At the r2SCAN meta-GGA level, the (113) surface of MnFe3PtB4 (P42mc) shows a surface energy of 2.09 J/m².
According to r2SCAN meta-GGA, orthorhombic Pt2MnB (Cmcm) has a cell volume per atom of 13.4 Å3/atom.
According to r²SCAN+rVV10, orthorhombic Ta2Cu2Se5 (Cmcm) has a mass per unit volume of 8.11 g/cm^3, a formation energy with respect to competing phases of 145 meV atom⁻¹, a cohesive energy of 4.85 eV atom⁻¹ and a total DOS at the Fermi energy of 0.47 per eV per atom.
At the r²SCAN+DMFT on the frontier bands at 600 K with U = 2.9 eV and J = 0.36 eV level, rhombohedral V6Ta2La3SrNa4O24 (R32) (u: 2.9, j: 0.36, bands: r2scan, kelvin: 600) shows a z component of the instantaneous local moment in frontier-band DMFT of 1.13 μ_B.
At the r²SCAN+rVV10 level, tetragonal Cu2AgAsO4 (I4/mcm) shows an E_form of -0.75 eV atom⁻¹.
At the r2SCAN meta-GGA level, tetragonal MoIr2O6 (P42/mnm) shows a magnetic moment of 0.00 μB per atom.
At the r²SCAN+rVV10 level, the (10-10) surface of Mg2SiO3(OH)2 (P31m) shows a surface energy of 1.88 J/m².
At the r2SCAN meta-GGA level, Sn2Si (P-3m1) shows a magnetic moment of 0.00 μB per atom.
At the r2SCAN meta-GGA level, monoclinic BaB3C2N (C2) shows a bulk modulus B of 111 GPa.
At the r2SCAN meta-GGA level, orthorhombic Ga3Sc2N5 (Pmn21) shows a cell volume per atom of 11.6 Å3/atom.
At the r²SCAN+rVV10 level, trigonal In2Se3 (P-3m1) shows a cell volume per atom of 25.9 Å3/atom. In the lab, In2Se3 (R-3m) shows a volume of 27.85 Å³/atom (diffraction).
At the r2SCAN meta-GGA level, cubic Mn3VC (Pm-3m) shows a cell volume per atom of 12.4 Å3/atom.
According to r2SCAN meta-GGA, the (100) surface plane of tetragonal Nb5BaO8 (P4/m) has a vacuum work function of 2.21 eV.
According to r2SCAN meta-GGA, Ti2SiO6 (P-1) has a cell volume per atom of 10.9 Å3/atom.
At the r2SCAN meta-GGA level, monoclinic Hg2S2O7 (C2) shows a cell volume per atom of 20.5 Å3/atom.
According to HSE06 hybrid DFT, hexagonal TaLiSi2N4 (P63/mmc) has a calculated Eg of 0.00 eV.